First-principles data

## WMoZn12 (R-3m), -4.5% biaxial strain in the (0001) plane, other dimensions held
DFT (PBE) results
highest spin magnetic moment among all atomic sites: 0.099 μ_B
energy relative to the unstrained structure: 62.95 meV/atom
⟨σ_∥⟩ (tension positive): -14.81 GPa

## Li6Ni2Tl3 (R-3m, No. 166)
DFT (PBE) results
highest spin magnetic moment among all atomic sites: 0.000 μ_B

## Ce2CoZrO6 (Fm-3m, No. 225)
r2SCAN meta-GGA results
highest spin magnetic moment among all atomic sites: 2.622 μ_B

## LuCoSi2O7 (Cmme, No. 67)
PBE+U results
highest spin magnetic moment among all atomic sites: 1.950 μ_B

## ordered Sr0.75Ca0.25FeO2 (Pmmm, No. 47)
r2SCAN meta-GGA results
highest spin magnetic moment among all atomic sites: 3.580 μ_B

## Ni3Cu4 (C2/m, No. 12), uniaxially strained by +1.5% along [010]
DFT (PBEsol) results
highest spin magnetic moment among all atomic sites: 0.101 μ_B
energy relative to the unstrained structure: 1.307 meV/atom
applied uniaxial stress (σ > 0 for tension): 2.748 GPa

## Sr4Cr2InO9 (Fmm2, No. 42)
PBE+U results
highest spin magnetic moment among all atomic sites: 2.530 μ_B

## ScFeO3 (P4mm)
PBE+U results
remark: not the ground state
highest spin magnetic moment among all atomic sites: 4.147 μ_B
observed: ScFeO3 (R3c): ordered moment 3.71 μB (for Fe, 5 K, neutron powder diffraction)